Calculated properties

## Be4N9V3Zn2 in P1
r2SCAN+rVV10 results
net magnetization: 0.0 Bohr magnetons per atom

## Cu5O8 in I-4m2
r2SCAN results
max. atomic moment: 0.71 μB
magnetization: 0.00 T
absolute spin polarisation at the Fermi level: 0.0 %

## Zn(OH)2 in P-3m1
r2SCAN+rVV10 results
density: 4.18 g cm⁻³
energy above the convex hull of competing phases: 17 meV/atom
cohesive energy: 3.70 eV per atom
experiment: density = 4 g/cm³ (CdI2 type (C6), high-pressure form, powder, synthesised above 120 kbar at 400 C)

## rock-salt SrO in Fm-3m
PBE results
bulk modulus B_0: 85 GPa
experiment: bulk modulus = 91 GPa (powder, high-pressure X-ray diffraction)